DFT results

In the lab, NbN (Fm-3m) shows a bulk modulus of 348 GPa. According to PET-OMAD-S (machine-learned potential), cubic niobium nitride has a bulk modulus of 350 GPa. At the GFN1-xTB (tight binding) level, RuCoNi2Si8 (space group R3m) (at 6 GPa) shows an average volume per atom of 14.3 Å³/atom. According to PBEsol, LiSbSe2 (space group R-3m) (remark: without LO-TO splitting) has a highest phonon wavenumber at q = 0 (without LO–TO splitting) of 246 cm⁻¹. According to PBEsol, YAl₃Ga₂N₆ (space group P3m1) (-3.6% biaxial strain parallel to (0001)) has an average volume per atom of 9.1 Å³/atom. According to PBEsol, In₆GaP₅As₂ (space group I4mm) (+0.8% biaxial strain parallel to (001)) has an average volume per atom of 20.7 Å³/atom. In the lab, Si0.5Ge0.5 (diamond-type random alloy, Fd-3m) shows a highest zone-centre phonon of 490 cm⁻¹ (film, 300 K, Raman scattering). At the Tersoff (force field) level, SiGe (space group R-3m) (+2% biaxial strain in the (0001) plane, other dimensions held) (remark: without LO-TO splitting) shows a highest phonon wavenumber at q = 0 (without LO–TO splitting) of 474 cm⁻¹. According to PBEsol, ordered In₀.₇₅Ga₀.₂₅P (space group R3m) (under uniaxial strain of +3% in the [0001] direction, other dimensions fixed) has a directionally averaged hole effective mass (harmonic mean) of 0.092 m_0, an E(ε) − E(0) of 8.754 meV atom⁻¹ and a σ_uniaxial (tensile > 0) of 3.876 GPa. According to PET-OMAD-S (machine-learned potential), ordered W₀.₈Mo₀.₂ (space group R3̄m) (+1% biaxial strain parallel to (0001)) has a lowest zone-center optical phonon frequency (negative if imaginary) of 152.6 cm⁻¹. At the HSE06 level, a two-dimensional structure of PtZrTiS₆ shows an ionization potential (IP) of 6.64 eV. At the SevenNet-l3i5 (machine-learned potential) level, a two-dimensional structure of VSnSe₄ (in-plane uniaxial ε = +0.5%, ⊥ shortest lattice translation) shows an E(ε) − E(0) of 0.131 meV atom⁻¹ and a uniaxial membrane stress (negative in compression) of 0.207 N/m. According to PW91, NbWO₄ (space group Cmmm) (+1.6% biaxial strain parallel to (001)) (remark: doubtful: the average over energy may be far from the value at the Fermi level itself, and can even change the other way) has a density of electronic states g(E) within roughly 0.2 eV on either side of the Fermi level of 0.509 states/eV per atom. At the PBEsol level, Y₂SiGeO₇ (space group Cm) (ε_[010] = -3%, uniaxial) (remark: doubtful) shows a directionally averaged hole effective mass (harmonic mean) of 2.456 m_0. At the PBEsol+D3 level, Ga₃AlPAs₃ (space group Cm) (+0.8% biaxial strain parallel to (010)) shows a computed band gap of 0.92 eV. According to PBE, SnSi₃CGe₃ (space group Cm) (ε_[010] = -1.5%, uniaxial) has a cell parameter a of 12.75 angstrom, a unit-cell edge length b of 3.732 angstrom, a cell length c of 6.834 angstrom, a ρ of 4.487 g cm⁻³, a mean nearest-neighbor separation of 2.214 angstrom and a shortest Sn–neighbor distance in the first coordination shell of 2.265 angstrom. According to vdW-DF-C09, AgO4I (space group I-42m) has a lowest zone-center optical phonon frequency (negative if imaginary) of 77.48 cm⁻¹. According to r2SCAN, MgMn₆Sn₆ (space group P6/mmm) has a magnetic moment per atom of 1.28 μ_B/atom.